Simulation summary

Q: What does PET-OMat-S (machine-learned potential) give for trigonal PbSi<sub>5</sub>C<sub>3</sub>Ge<sub>3</sub> in P3m1?
A: The elastic constant C44 is 50.64 GPa.

Q: What does MACE-MPA-0 (machine-learned potential) give for Hf2AlC MAX phase in P63/mmc?
A: The elastic constant C44 is 97.86 GPa, the Poisson's ratio (Hill average) is 0.234, the longitudinal speed of sound in a polycrystal is 5.245 km/s, the transverse speed of sound in a polycrystal is 3.091 km/s and the elastic Debye temperature is 399.9 K.

Q: What does MACE-MPA-0 (machine-learned potential) give for tetragonal Ba<sub>3</sub>ZrNb<sub>2</sub>O<sub>9</sub> in P4/mmm?
A: The elastic constant C44 is 61.86 GPa, the Poisson's ratio (Hill average) is 0.289, the longitudinal speed of sound in a polycrystal is 6.372 km/s, the transverse speed of sound in a polycrystal is 3.471 km/s and the elastic Debye temperature is 470.7 K.

Q: What does PET-MAD-S 1.6 (machine-learned potential) give for trigonal InGaAlP<sub>3</sub> in P3m1?
A: The elastic constant C44 is 35.95 GPa, the Poisson's ratio (Hill average) is 0.267, the Vickers hardness (empirical estimate) is 6.135 GPa, the longitudinal speed of sound in a polycrystal is 5.788 km/s, the transverse speed of sound in a polycrystal is 3.264 km/s and the elastic Debye temperature is 385.3 K.

Task: estimate the PET-OMat-S (machine-learned potential) result for tetragonal Ba<sub>2</sub>Pd<sub>4</sub>PSi<sub>3</sub> in P4mm.
Answer: elastic constant C44 54.41 GPa

Q: What does SCAN give for cubic ordered AlSb<sub>0.25</sub>As<sub>0.75</sub> in P-43m?
A: The elastic constant C44 is 52.95 GPa, the Poisson's ratio (Hill average) is 0.256, the Vickers hardness (empirical estimate) is 6.239 GPa, the longitudinal speed of sound in a polycrystal is 5.699 km/s, the transverse speed of sound in a polycrystal is 3.266 km/s and the elastic Debye temperature is 372.7 K.

Q: What does PET-OMat-S (machine-learned potential) give for Co3NiAl4 in R3?
A: The elastic constant C44 is 74.96 GPa, the Poisson's ratio (Hill average) is 0.308, the longitudinal speed of sound in a polycrystal is 6.491 km/s, the transverse speed of sound in a polycrystal is 3.419 km/s and the elastic Debye temperature is 495.0 K.

Q: What does PET-OMat-S+D3(BJ) (machine-learned potential) give for β-tin nitride?
A: The elastic constant C44 is 9.45 GPa.

Task: estimate the Stillinger-Weber (force field) result for Zn6S3Se2Te in P3m1.
Answer: elastic constant C44 30.08 GPa, Poisson's ratio (Hill average) 0.332, longitudinal speed of sound in a polycrystal 5.457 km/s, transverse speed of sound in a polycrystal 2.736 km/s and elastic Debye temperature 323.6 K

Task: estimate the PET-MAD-S 1.6 (machine-learned potential) result for trigonal In<sub>2</sub>GaP<sub>2</sub>Sb in P3m1.
Answer: elastic constant C44 26.35 GPa, Poisson's ratio (Hill average) 0.282, Vickers hardness (empirical estimate) 4.553 GPa, longitudinal speed of sound in a polycrystal 4.455 km/s, transverse speed of sound in a polycrystal 2.453 km/s and elastic Debye temperature 272.4 K

Task: estimate the DFT (PBE) result for trigonal In<sub>3</sub>PAsSb in P3m1 (remark: doubtful).
Answer: elastic constant C44 20.96 GPa, Poisson's ratio (Hill average) 0.304, Vickers hardness (empirical estimate) 3.150 GPa, longitudinal speed of sound in a polycrystal 3.789 km/s, transverse speed of sound in a polycrystal 2.012 km/s and elastic Debye temperature 213.7 K

Q: What does Stillinger-Weber (force field) give for trigonal ordered Cd<sub>0.25</sub>Zn<sub>0.75</sub>S in P3m1?
A: The elastic constant C44 is 26.00 GPa.

Q: What does PET-OMat-S (machine-learned potential) give for trigonal HfZrVN<sub>3</sub> in P3m1?
A: The elastic constant C44 is 167.1 GPa, the highest zone-centre vibration of the computed cell is 546.1 cm⁻¹, the Poisson's ratio (Hill average) is 0.262, the longitudinal speed of sound in a polycrystal is 6.679 km/s, the transverse speed of sound in a polycrystal is 3.794 km/s and the elastic Debye temperature is 565.2 K.

Q: What does PET-OMat-S (machine-learned potential) give for rhombohedral ordered GaP<sub>0.6</sub>As<sub>0.4</sub> in R3m?
A: The elastic constant C44 is 39.09 GPa.

Q: What does PET-OMAD-S (machine-learned potential) give for tetragonal TiSF<sub>2</sub> in P4/mmm (at the lattice parameters of HfSF<sub>2</sub>)?
A: The elastic constant C44 is 33.18 GPa, the Poisson's ratio (Hill average) is 0.162, the longitudinal speed of sound in a polycrystal is 6.377 km/s, the transverse speed of sound in a polycrystal is 4.049 km/s and the elastic Debye temperature is 485.2 K.

Q: What does GFN1-xTB (tight binding) give for rhombohedral ordered Si<sub>0.5</sub>Ge<sub>0.5</sub> in R-3m?
A: The elastic constant C44 is 34.75 GPa, the Poisson's ratio (Hill average) is 0.281, the Vickers hardness (empirical estimate) is 5.901 GPa, the longitudinal speed of sound in a polycrystal is 5.966 km/s, the transverse speed of sound in a polycrystal is 3.291 km/s and the elastic Debye temperature is 383.0 K.

Task: estimate the PET-OMat-S (machine-learned potential) result for tetragonal ZrFeAuIn in P4mm.
Answer: elastic constant C44 31.31 GPa, Poisson's ratio (Hill average) 0.349, longitudinal speed of sound in a polycrystal 3.715 km/s, transverse speed of sound in a polycrystal 1.789 km/s and elastic Debye temperature 225.8 K

Task: estimate the MACE-MPA-0 (machine-learned potential) result for tetragonal scandium tantalate in I-4m2.
Answer: elastic constant C44 40.72 GPa, Poisson's ratio (Hill average) 0.349, longitudinal speed of sound in a polycrystal 6.346 km/s, transverse speed of sound in a polycrystal 3.058 km/s and elastic Debye temperature 429.7 K

Task: estimate the SevenNet-l3i5 (machine-learned potential) result for PdNiCu2Sn4 in P-3m1.
Answer: elastic constant C44 36.26 GPa and Poisson's ratio (Hill average) 0.414

Task: estimate the MACE-MPA-0 (machine-learned potential) result for rhombohedral ordered LuGa<sub>0.5</sub>Al<sub>0.5</sub>O<sub>3</sub> in R3.
Answer: elastic constant C44 74.69 GPa

Q: What does DFT (PBEsol) give for cubic triiron silicide in Pm-3n?
A: The elastic constant C44 is 80.08 GPa, the largest spin moment on one atom is 2.032 μB, the Poisson's ratio (Hill average) is 0.280, the longitudinal speed of sound in a polycrystal is 6.754 km/s, the transverse speed of sound in a polycrystal is 3.732 km/s and the elastic Debye temperature is 557.5 K.
Experimentally, Fe3Si (DO3 ordered, Fm-3m) has an ordered moment of 1.35 μB (for Fe, polarized neutron diffraction). Experimentally, Fe3Si (Fm-3m) has a Debye temperature of 477 K.

Q: What does PET-MAD-S 1.6 (machine-learned potential) give for tetragonal Na<sub>2</sub>Mg<sub>2</sub>CS in P4mm?
A: The elastic constant C44 is 14.26 GPa, the Poisson's ratio (Hill average) is 0.246, the longitudinal speed of sound in a polycrystal is 6.196 km/s, the transverse speed of sound in a polycrystal is 3.595 km/s and the elastic Debye temperature is 451.3 K.

Q: What does PET-MAD-S 1.6 (machine-learned potential) give for CuBaGaF6 in P312?
A: The elastic constant C44 is 13.38 GPa.

Q: What does PET-MAD-S 1.6 (machine-learned potential) give for tetragonal LuNaSSe in I4<sub>1</sub>md?
A: The elastic constant C44 is 32.36 GPa, the Poisson's ratio (Hill average) is 0.207, the longitudinal speed of sound in a polycrystal is 4.304 km/s, the transverse speed of sound in a polycrystal is 2.616 km/s and the elastic Debye temperature is 305.2 K.